Q: What does LDA give for cubic ordered MnHg₀.₅Cd₀.₅ [Fm3̄m] (-1.2% uniaxial strain along [111])?
A: The computed E_gap is 0.0 eV.

Task: estimate the PBEsol result for orthorhombic Pt3 Ru7 [Amm2] (+2.4% uniaxial strain along [001], other dimensions held).
Answer: mean density of states in a window of roughly ±0.2 eV centred on EF 1.055 states/eV per atom, energy relative to the unstrained structure 12.37 meV/atom and uniaxial normal stress (compression negative) 11.67 GPa

Q: What does PBEsol give for 4H-silicon carbide (at 3 GPa)?
A: The static relative permittivity is 10.
When SiC (4H, P63mc) at ambient pressure is measured, the static permittivity is 10 (300 K).

Q: What does r²SCAN give for AlIn3O6 [R32] (R3 order with 38% unlike pairs) (remark: doubtful)?
A: The orientationally averaged effective hole mass (harmonic average) is 4.262 m_0.

Q: What does rev-vdW-DF2 give for hexagonal Bi1 Sb1 Te4 [P6̄m2] (remark: without LO-TO splitting)?
A: The highest phonon wavenumber at q = 0 (without LO–TO splitting) is 131 cm-1.

Task: estimate the PBEsol result for cubic KBr (potassium bromide) [Pm3̄m].
Answer: lattice parameter a 3.932 angstrom, density 3.249 g/cm3, nearest-neighbor distance averaged over all atoms 3.406 angstrom, smallest first-neighbour distance of potassium 3.406 angstrom and longest K–X distance (X = first-shell neighbor) 3.406 angstrom
In experiments on KBr (NaCl type, Fm-3m), the density is 2.75 g/cm³ (293 K, X-ray).

Q: What does LDA give for orthorhombic ordered W₀.₅Mo₀.₅O₂ [Pnc2] (remark: doubtful: it includes the strain energy of another functional's geometry)?
A: The heat of formation is -2.3 eV atom⁻¹.

Task: estimate the PBE result for hexagonal Mn3 Sn1 [P6₃/mmc].
Answer: maximum spin magnetic moment on a single atom 1.665 Bohr magnetons
When it is measured, the ordered moment is 3 μB (for Mn, by neutron diffraction).

Q: What does SevenNet-l3i5+D3(BJ) (machine-learned potential) give for rhombohedral ordered Hf₀.₄Zr₀.₆O₂ [R3̄m]?
A: The minimum optical phonon frequency ω_min at the Γ point (imaginary modes negative) is 65.03 cm-1.

Task: estimate the rigid-ion Morse (force field) result for TiSiO4 [C2] (+1% biaxial strain in the (010) plane).
Answer: energy relative to the unstrained structure 0.517 meV/atom and average in-plane stress (tensile positive) 0.608 GPa

Q: What does r²SCAN give for tetragonal In1 O6 Sr2 V1 [P4/mmm]?
A: The cell volume per atom is 13 Å3/atom.

Task: estimate the SevenNet-0 (machine-learned potential) result for tetragonal Co3 Ni3 Ru2 [P4mm].
Answer: c44 85.14 GPa, Poisson's ratio (Hill) 0.375, polycrystalline longitudinal sound velocity 5.574 km/s, shear sound speed (polycrystalline) 2.492 km/s and Debye temperature ΘD from the average sound velocity 370.4 K

Q: What does revPBE give for MnAu2 [I4/mmm]?
A: The cell volume per atom is 17 Å3/atom.

Task: estimate the PBEsol result for tetragonal Cd1 K1 Sb1 [P4/nmm] (-3% biaxial strain in the (001) plane).
Answer: cell volume per atom 30 Å3/atom

Q: What does AM05+U give for Ni3Pb2S2 [R-3m] (+2% biaxial strain in the (0001) plane)?
A: The computed E_gap is 0.0 eV.

Task: estimate the PBEsol result for Sc2InN3 [C2/m] (C2/m order with 44% unlike pairs).
Answer: heat of formation -1.3 eV atom⁻¹

Task: estimate the PBE result for orthorhombic Mo1 O5 W1 [Amm2].
Answer: mean density of states in a window of roughly ±0.2 eV centred on EF 0.309 states/eV per atom

Task: estimate the LDA result for 1T-vanadium ditelluride.
Answer: magnetic moment per atom 0.1 μ_B/atom

Q: What does r²SCAN give for tetragonal Fe3 Ga1 Ge1 Mn3 [P4mm] (+2.25% biaxial strain in the (001) plane)?
A: The magnetic moment per atom is 2.0 μ_B/atom.

Q: What does rev-vdW-DF2 give for monoclinic Mn1 Sb1 Se3 [C2/m]?
A: The cell volume per atom is 24 Å3/atom.

Q: What does r²SCAN give for InGaAl2O6 [R3] (R3 order with 62% unlike pairs)?
A: The energy difference ΔE with respect to the R3 arrangement having 25% dissimilar-atom pairs is 9.161 meV/atom.

Task: estimate the HSEsol result for monoclinic ordered Ge₀.₂₅Si₀.₇₅C [Cm] (+4.5% shear strain between [001] and [010]).
Answer: computed E_gap 2.8 eV

Q: What does r²SCAN give for GaAl3N4 [Pm] (+2.4% shear strain between [100] and [010])?
A: The electron band mass is 0.29 m_0.

Q: What does PW91 give for YAlN2 [P4/mmm]?
A: The orientationally averaged effective hole mass (harmonic average) is 0.236 m_0.